Relaxed structures from a DFT study of ZnO (P63mc) with Sb on 2.78% of the Zn sites (1.2×10²¹ cm⁻³); periodic array of neutral dopants, at the undoped r2SCAN lattice

They can include metastable forms, forms that only their symmetry keeps from distorting, and reference structures, such as a clean host or a free molecule. Many lattices were held, and may come from another functional.

A doped cell (36 O, 1 Sb and 35 Zn atoms), relaxed in r2SCAN on the undoped crystal's lattice:
72
Lattice="9.7064 0 0 4.8532 8.406 0 0 0 10.4233" pbc="T T T"
Zn 8.066 4.657 0.019
Sb 12.923 7.461 0.156
O 6.473 1.844 1.944
O 9.663 1.844 1.945
O 4.834 4.683 1.944
O 11.303 4.683 1.946
O 6.428 7.446 1.945
O 9.707 7.447 1.946
O 3.214 1.856 1.965
O 8.069 4.659 1.978
Zn 1.591 0.918 2.586
Zn 4.838 0.919 2.586
Zn 3.215 3.73 2.586
Zn 6.445 3.721 2.587
Zn 9.692 3.72 2.589
Zn 8.068 6.534 2.589
Zn 8.068 1.005 2.743
Zn 4.904 6.484 2.743
Zn 11.231 6.484 2.744
O 12.92 7.459 2.688
O 1.602 0.925 4.557
O 4.832 0.926 4.557
O 3.218 3.722 4.557
O 6.451 3.725 4.552
O 9.692 3.725 4.554
O 8.072 6.531 4.554
O 8.071 1.014 4.711
O 4.914 6.483 4.711
O 11.228 6.483 4.712
Zn 12.924 7.462 5.028
Zn 3.216 1.857 5.188
Zn 6.409 1.886 5.227
Zn 9.734 1.886 5.228
Zn 4.838 4.607 5.227
Zn 11.307 4.608 5.228
Zn 8.071 4.66 5.167
Zn 6.501 7.487 5.228
Zn 9.644 7.489 5.228
O 12.925 7.462 7.09
O 3.215 1.856 7.168
O 6.426 1.871 7.204
O 9.714 1.871 7.205
O 4.833 4.629 7.204
O 11.309 4.631 7.206
O 8.07 4.659 7.152
O 6.478 7.477 7.205
O 9.665 7.478 7.206
Zn 8.07 0.923 7.621
Zn 4.834 6.528 7.621
Zn 11.309 6.529 7.623
Zn 1.613 0.932 7.815
Zn 4.819 0.934 7.813
Zn 3.218 3.706 7.813
Zn 6.47 3.735 7.799
Zn 9.672 3.737 7.799
Zn 8.072 6.507 7.799
O 8.066 0.88 9.67
O 4.795 6.545 9.67
O 11.341 6.548 9.674
O 1.587 0.916 9.797
O 4.838 0.918 9.795
O 3.213 3.731 9.795
O 6.463 3.731 9.781
O 9.671 3.732 9.782
O 8.068 6.51 9.782
Zn 3.212 1.855 10.419
Zn 6.427 1.885 10.403
Zn 9.705 1.887 10.404
Zn 4.846 4.623 10.403
Zn 11.288 4.624 10.404
Zn 6.486 7.461 10.404
Zn 9.649 7.464 10.404
